{"formula": "2H-AlN", "xc": "HSE", "theoretical minimum direct band gap [eV]": 5.751, "experiment": "band gap = 6.02 eV"}
{"formula": "TiO₂", "sg": "P4₂/nmc, #137", "xc": "GGA-PBEsol", "theoretical minimum direct band gap [eV]": 2.495, "experiment": "TiO2 (anatase, I41/amd): smallest direct gap = 3.5 eV"}
{"formula": "SiGe₂N₄", "sg": "I4̄2d, #122", "case": "-1% equibiaxial strain in (001)", "xc": "HSE06@PBE", "theoretical minimum direct band gap [eV]": 4.362}
{"formula": "Sn₃SO₆", "sg": "Cmcm, #63", "case": "using the Pb₃SO₆ cell parameters", "xc": "r²SCAN+rVV10", "theoretical minimum direct band gap [eV]": 2.916}
{"formula": "α-CsPbI₃", "xc": "HSE06@PBE", "theoretical minimum direct band gap [eV]": 1.960}
{"formula": "Al₅P₃As₂", "sg": "I4̄m2, #119", "xc": "HSEsol", "theoretical minimum direct band gap [eV]": 2.186}
{"formula": "spinel MgGa₂O₄", "sg": "Fd3̄m, #227", "case": "-2% equibiaxial strain in (001)", "xc": "GGA-PBE", "theoretical minimum direct band gap [eV]": 2.935}
{"formula": "ZrTiO₄", "sg": "I4̄m2, #119", "case": "+0.5% uniaxial deformation along [110]", "xc": "r²SCAN", "theoretical minimum direct band gap [eV]": 2.950, "experiment": "unstrained ZrTiO4 (alloy, Pbcn): band gap = 3.65 eV (diffuse reflectance at room temperature)"}
{"formula": "monoclinic HfO2", "sg": "P21/c", "case": "+2% uniaxial strain along [010], other dimensions held", "xc": "GGA-PBE", "theoretical minimum direct band gap [eV]": 4.177, "experiment": "unstrained HfO2 (monoclinic, P21/c): smallest direct gap = 5.61 eV (powder, 300 K, diffuse reflectance)"}
{"formula": "KLaTi₂O₆", "sg": "P4/mmm, #123", "xc": "PBE0", "theoretical minimum direct band gap [eV]": 4.298}
{"formula": "CdP₂", "sg": "P2₁/c, #14", "xc": "TASK", "theoretical minimum direct band gap [eV]": 1.211, "experiment": "CdP2 (P43212): band gap = 2.02 eV (single crystal, 293 K)"}
{"formula": "AsAl₂BN₄", "sg": "Pm, #6", "xc": "GGA-PBE", "theoretical minimum direct band gap [eV]": 2.344}
{"formula": "ZnSiO3", "sg": "Ibam", "case": "-2.25% biaxial strain in the (001) plane, other dimensions held", "xc": "vdW-DF-C09", "theoretical minimum direct band gap [eV]": 3.734}
{"formula": "MoSe₂", "case": "nanosheet", "xc": "HSE", "theoretical minimum direct band gap [eV]": 2.159}
{"formula": "Pb₂ZrTiO₆", "sg": "Pmm2, #25", "xc": "HSE", "theoretical minimum direct band gap [eV]": 3.711}
{"formula": "YInB₂N₄", "sg": "Cm, #8", "xc": "HSE06@PBE", "theoretical minimum direct band gap [eV]": 1.876}
{"formula": "CsKHfF₆", "sg": "P3m1, #156", "xc": "DFT-LDA", "theoretical minimum direct band gap [eV]": 7.049}
{"formula": "Ga5AlP4As2", "sg": "P3m1", "case": "+1.6% uniaxial strain along [11-20], other dimensions held", "xc": "WC", "theoretical minimum direct band gap [eV]": 0.649}
{"formula": "zinc-blende ZnSe", "sg": "F4̄3m, #216", "case": "+1.5% equibiaxial strain in (001)", "xc": "WC", "theoretical minimum direct band gap [eV]": 1.082, "experiment": "unstrained ZnSe (zincblende, F-43m): band gap = 2.82 eV (0 K)"}
{"formula": "CaMgOS", "sg": "R3m, #160", "xc": "HSE06@PBE", "theoretical minimum direct band gap [eV]": 3.285}
{"formula": "SrCaO2", "sg": "P-6m2", "case": "-1% uniaxial strain along [1-100]", "xc": "PBE+D3", "theoretical minimum direct band gap [eV]": 3.374}
{"formula": "LiNa₅S₆", "sg": "Amm2, #38", "xc": "HSE06@PBE", "theoretical minimum direct band gap [eV]": 2.821}
{"formula": "CaAl₂HfO₆", "sg": "R32, #155", "xc": "GW (G0W0 from PBE)", "theoretical minimum direct band gap [eV]": 5.686}
{"formula": "fluorite-type SrCl₂", "sg": "Fm3̄m, #225", "xc": "GW (G0W0 from PBE)", "theoretical minimum direct band gap [eV]": 7.896, "experiment": "band gap = 7.5 eV (Cl K and L2)"}
{"formula": "Cd2Ta2O7", "sg": "Fd-3m", "xc": "WC", "theoretical minimum direct band gap [eV]": 2.380}
{"formula": "SrSnTi₂O₆", "sg": "P4/mmm, #123", "xc": "HSE", "theoretical minimum direct band gap [eV]": 2.685}
{"formula": "InAl₃N₄", "sg": "Cm, #8", "case": "-3% uniaxial deformation along [010]", "xc": "HSE06@PBE", "theoretical minimum direct band gap [eV]": 3.345}
{"formula": "Al₂TeSe", "case": "nanosheet, +1% in-plane biaxial strain", "xc": "GGA-PBEsol", "theoretical minimum direct band gap [eV]": 1.743}
{"formula": "pseudocubic CdIn₂Se₄", "case": "+2.25% [110]/[001] shear strain", "xc": "HSE06@PBE", "theoretical minimum direct band gap [eV]": 1.653, "experiment": "unstrained CdIn2Se4 (α, P-42m): smallest direct gap = 1.64 eV (optical absorption)"}
{"formula": "GeSSe", "case": "sheet, on the lattice of SnSSe", "xc": "GGA-PBEsol", "theoretical minimum direct band gap [eV]": 0.732}
{"formula": "Li2TaNbO6", "sg": "P4/m", "case": "at 20 GPa", "xc": "HSE06@PBE", "theoretical minimum direct band gap [eV]": 4.041}
{"formula": "SnNCl", "sg": "P3m1", "xc": "HSE06@PBE", "theoretical minimum direct band gap [eV]": 1.919}